1. Al1 In1 S3 (space group #8), two-dimensional crystal, 1 monolayer: PBE+D3(BJ) cleavage energy 0.31 J/m²
2. ilmenite CoTiO₃: r²SCAN largest spin moment on one atom 2.538 μB [experimental value: ordered moment 3.08 μB (for Co, at 1.5 K, by neutron diffraction, on a powder)]
3. moganite (SiO₂) (space group #15), (001) face, 3.4 Å thick: LDA surface energy 0.98 J/m² [experimental value: SiO2 (amorphous): mean surface energy 0.259 J/m² (296 K, heat of solution)]
4. fluorite-type NiSi₂, (110) face, 15.2 Å thick: revPBE calculated band gap 0.00 eV
5. BaSrCa8 (space group P4/m): GGA-PBEsol shear modulus (Hill average) 7.23 GPa, Young's modulus (Hill average) 18.83 GPa, highest zone-centre vibration of the computed cell 153.0 cm⁻¹, energy of mixing from SrCa4 and BaCa4 in the I4/m structure 0.563 meV/atom
6. Bi1 Tl1 (space group #216): rVV10 density of states within about 0.2 eV of the Fermi level 0.263 states/eV per atom, mean Fermi velocity 7.490 10⁵ m/s
7. In2 S1 Se1 (space group #156), two-dimensional crystal, 1 monolayer: revPBE+D3(BJ) calculated smallest direct gap 1.863 eV
8. As1 Fe2 (space group #129), (100) face, 7.1 Å thick: GGA-PBEsol net magnetic moment 1.46 μB per atom